First-principles data

GGA-PBEsol run on RuGeO4 in No. 65 finished: near-Fermi-level density of states (DOS, window half-width ≈ 0.2 eV) = 0.521 states/eV per atom, arithmetic mean of the Voigt and Reuss shear moduli = 111.2 GPa, E_VRH = 289.4 GPa, polycrystalline Poisson's ratio ν (Hill average) = 0.302, aggregate compressional wave velocity V_P = 7.717 km/s, polycrystalline transverse sound velocity = 4.112 km/s
PBEsol+D3(BJ) run on indium(II) sulfide (InS) in No. 187, neutral S_{In} center (site 1 of 2), cell size N_atoms = 32 (remark: doubtful: the moment doesn't fit the electron count, so bands are partly filled on this k-mesh) finished: computed largest gap near E_F = 0.761 eV, computed gap between the highest occupied and lowest unoccupied levels = 0.000 eV; vs measured: undoped InS (orthorhombic, Pnnm): band gap = 1.9 eV
GGA-PBE run on Mg3Lu(111) slab in No. 221, 5.2 Å thick film finished: near-Fermi-level density of states (DOS, window half-width ≈ 0.2 eV) = 1.164 states/eV per atom
r²SCAN run on Ag3In4 in No. 38 finished: enthalpy of formation = 0.00 eV atom⁻¹
GGA-PBEsol run on W2MoGeSi5 in No. 1 finished: lattice constant a = 4.547 angstrom, b lattice parameter = 4.549 angstrom, cell length c = 6.434 angstrom
GGA-PBEsol run on Ga2AlP2As in No. 156 finished: static dielectric constant ε_0 = 12.6
GGA-PBE run on dicesium tin hexaiodide (Cs2SnI6) in No. 225, (111) face, 7.0 Å thick film finished: VBM depth below vacuum = 5.77 eV; vs measured: Cs2SnI6 (Fm-3m): ionisation energy = 5.94 eV (powder, 300 K, UPS)
HSE06@PBE run on tetragonal bismuth(III) oxychloride, isolated sheet, 1L finished: VBM depth below vacuum = 8.17 eV
r²SCAN run on hcp elemental lead finished: near-Fermi-level density of states (DOS, window half-width ≈ 0.2 eV) = 0.551 states/eV per atom, mean carrier speed at the Fermi energy = 10.95 10⁵ m/s
r²SCAN run on molybdenum digermanide (MoGe2), (001) surface slab, roughly 12 Å in thickness, outermost Ge sites occupied by As finished: E_vac − E_F = 4.82 eV
PET-OMAD-S (machine-learned potential) run on rock-salt zirconium(III) nitride(001) slab in No. 225, 11.4 Å thick film finished: surface energy γ = 1.45 J/m²
HSE06@PBE run on monoclinic zirconium(IV) oxide(010) slab, 5.2 Å thick film finished: EA = 1.34 eV; vs measured: ZrO2 (phase not stated): electron affinity = 2.5 eV